First-principles data

Au3SnSb2 in I4/mmm, tetragonal, Mg_Sn defect, 1 in 5 | r2SCAN | length of lattice vector a: 4.001 Å | lattice parameter c: 17.34 Å | mean dopant-site bond length (CN = 6): 2.847 Å | atomic volume change ΔΩ/Ω_0: -0.431 %
LaNiP in P63/mmc, Pd substituting for Ni, 1 in 12 | r2SCAN | length of lattice vector a: 4.036 Å | lattice parameter c: 16.46 Å | mean dopant-site bond length (CN = 3): 2.450 Å | atomic volume change ΔΩ/Ω_0: 0.931 %
Sc5Pb3 in P63/mcm, hexagonal, Sb_Pb defect, 1 in 12 | r2SCAN | length of lattice vector a: 8.514 Å | lattice parameter c: 6.172 Å | mean dopant-site bond length (CN = 11): 3.177 Å | atomic volume change ΔΩ/Ω_0: -0.470 %
La6GeAs3S2 in P-1, triclinic, Si_As defect (site 2 of 2), 1 in 9 | r2SCAN | length of lattice vector a: 4.335 Å | lattice constant b: 8.672 Å | lattice parameter c: 9.677 Å | mean dopant-site bond length (CN = 6): 3.047 Å | atomic volume change ΔΩ/Ω_0: 0.330 %
TlInTiF6 in Cm, S substituting for F (site 3 of 4), 1 in 24 | HSE06 | length of lattice vector a: 9.858 Å | lattice constant b: 6.801 Å | lattice parameter c: 5.243 Å | atomic volume change ΔΩ/Ω_0: 7.166 %
wolframite-type MgMoO4 in P2/c, monoclinic, Te_Mo defect, 25% Te | HSE06 | length of lattice vector a: 4.690 Å | lattice constant b: 5.668 Å | lattice parameter c: 4.916 Å | mean dopant-site bond length (CN = 4): 1.889 Å | atomic volume change ΔΩ/Ω_0: 0.357 %
NbMnFeAl in F-43m, V substituting for Nb, 1 in 8 | r2SCAN (remark: doubtful) | length of lattice vector a: 6.129 Å | mean dopant-site bond length (CN = 8): 2.600 Å | atomic volume change ΔΩ/Ω_0: -0.721 %
chalcopyrite CuInSe2 in I-42d, Hg substituting for Cu, 1 in 8 | r2SCAN | length of lattice vector a: 5.866 Å | lattice parameter c: 11.80 Å | mean dopant-site bond length (CN = 4): 2.696 Å | atomic volume change ΔΩ/Ω_0: 3.237 %
NbWCrN3 in Cm, monoclinic, Al_Cr defect, 1 in 4 | PBEsol | length of lattice vector a: 4.995 Å | lattice constant b: 2.900 Å | lattice parameter c: 8.244 Å | mean dopant-site bond length (CN = 5): 2.037 Å | atomic volume change ΔΩ/Ω_0: -2.143 %
TiVO3 in P1, triclinic, Hf_Ti defect (site 3 of 4), 1 in 8 | r2SCAN (remark: not the ground state) | length of lattice vector a: 5.088 Å | lattice constant b: 5.496 Å | lattice parameter c: 7.498 Å | mean dopant-site bond length (CN = 6): 2.079 Å | atomic volume change ΔΩ/Ω_0: 1.630 %
Fe3CoSi4 in R3, rhombohedral, Cu_Fe defect, 1 in 12 | PBEsol | length of lattice vector a: 6.241 Å | lattice parameter c: 7.651 Å | mean dopant-site bond length (CN = 13): 2.546 Å | atomic volume change ΔΩ/Ω_0: 0.518 %
ScHfTi2Sb2 in I4mm, tetragonal | r2SCAN | length of lattice vector a: 3.989 Å | lattice parameter c: 15.43 Å | ρ: 7.609 g/cm^3 | ⟨d_NN⟩: 2.860 Å | minimum distance between any two atoms: 2.821 Å
TiGeO4 in Pmmm, orthorhombic, Cl_O defect (next to 1 Ge and 2 Ti), 1 in 24 | HSE06 | length of lattice vector a: 2.918 Å | lattice constant b: 6.368 Å | lattice parameter c: 6.557 Å | mean dopant-site bond length (CN = 3): 2.280 Å | atomic volume change ΔΩ/Ω_0: 3.424 %
FrKAu4P2 in I-4m2, tetragonal | r2SCAN | length of lattice vector a: 6.086 Å | lattice parameter c: 14.17 Å
FeCo2Ni4 in R3m, rhombohedral | r2SCAN | length of lattice vector a: 2.469 Å | lattice parameter c: 42.77 Å
Mn2B in I4/mcm, tetragonal, O_B defect, 12.5% O | r2SCAN | length of lattice vector a: 5.046 Å | lattice parameter c: 4.107 Å | mean dopant-site bond length (CN = 10): 2.297 Å | atomic volume change ΔΩ/Ω_0: 1.887 %
Cd7S3Se2Te2 in Imm2, orthorhombic, Sb_Te defect, 1 in 4 | r2SCAN | length of lattice vector a: 4.232 Å | lattice constant b: 30.58 Å | lattice parameter c: 6.235 Å | mean dopant-site bond length (CN = 4): 2.764 Å | atomic volume change ΔΩ/Ω_0: -0.351 %
MgCu2SiSe4 in Pmn21, In substituting for Si, 1 in 4 | r2SCAN | length of lattice vector a: 7.967 Å | lattice constant b: 6.867 Å | lattice parameter c: 6.575 Å | mean dopant-site bond length (CN = 4): 2.570 Å | atomic volume change ΔΩ/Ω_0: 2.374 %
Pd2AgTe4 in Fd-3m, Na substituting for Ag, 1 in 8 | r2SCAN | length of lattice vector a: 11.50 Å | mean dopant-site bond length (CN = 4): 2.917 Å | atomic volume change ΔΩ/Ω_0: 0.966 %
MnFe2Co4Pd2 in P3m1, trigonal | r2SCAN | length of lattice vector a: 2.666 Å | lattice parameter c: 18.40 Å
Zn8SSeTe6 in Pmm2, orthorhombic | r2SCAN | length of lattice vector a: 8.457 Å | lattice constant b: 8.464 Å | lattice parameter c: 5.939 Å
2H-GaP, Ni_Ga defect, 1 in 18 | r2SCAN | length of lattice vector a: 3.829 Å | lattice parameter c: 6.309 Å | mean dopant-site bond length (CN = 4): 2.237 Å | atomic volume change ΔΩ/Ω_0: -1.157 %
InGa3PAs3 in P1, triclinic, Pb_Ga defect (next to 3 As and 1 P), 1 in 12 | r2SCAN | length of lattice vector a: 4.073 Å | lattice constant b: 7.099 Å | lattice parameter c: 7.077 Å | mean dopant-site bond length (CN = 4): 2.747 Å | atomic volume change ΔΩ/Ω_0: 2.941 %
WMo2S6, Sc_W defect in a sheet, 1 in 4 | r2SCAN | length of lattice vector a: 5.586 Å | vertical distance between the top and bottom atoms: 3.097 Å | mean dopant-site bond length (CN = 6): 2.529 Å | change in the in-plane area per atom: 2.611 %
Pt2Al3 in P-3m1, trigonal, Hg_Al defect (6-fold site), 1 in 18 | r2SCAN | length of lattice vector a: 4.236 Å | lattice parameter c: 5.227 Å | mean dopant-site bond length (CN = 6): 2.715 Å | atomic volume change ΔΩ/Ω_0: 1.924 %
K3SiTe3 in C2/m, monoclinic | HSE06 | length of lattice vector a: 9.728 Å | lattice constant b: 13.84 Å | lattice parameter c: 8.930 Å [experimental value: a = 9.652, b = 13.621, c = 8.902 Å (on the paper's own axes)]
In3Ga2Al3As8 in P222, orthorhombic, Cd_In defect (site 2 of 3), 1 in 6 | r2SCAN | length of lattice vector a: 5.789 Å | lattice constant b: 5.798 Å | lattice parameter c: 11.81 Å | mean dopant-site bond length (CN = 4): 2.636 Å | atomic volume change ΔΩ/Ω_0: -0.153 %
Sc5SiS4 in I4/m | r2SCAN | length of lattice vector a: 8.341 Å | lattice parameter c: 5.259 Å
Nb2GaC MAX phase in P63/mmc, hexagonal, Au_Nb defect, 25% Au | r2SCAN | length of lattice vector a: 3.215 Å | lattice parameter c: 13.19 Å | mean dopant-site bond length (CN = 3): 2.477 Å | atomic volume change ΔΩ/Ω_0: 2.092 %
Sr5Ga2Bi in I4/mcm | r2SCAN | length of lattice vector a: 8.537 Å | lattice parameter c: 15.78 Å
Na2TeO3 in P21/c, monoclinic | HSE06 | length of lattice vector a: 4.960 Å | lattice constant b: 10.30 Å | lattice parameter c: 6.884 Å
Ca3ScNSb2 in Immm, orthorhombic | r2SCAN | length of lattice vector a: 4.514 Å | lattice constant b: 4.722 Å | lattice parameter c: 16.02 Å | ρ: 4.113 g/cm^3 | ⟨d_NN⟩: 2.617 Å | average distance between Sb and its 9 nearest neighbours: 3.238 Å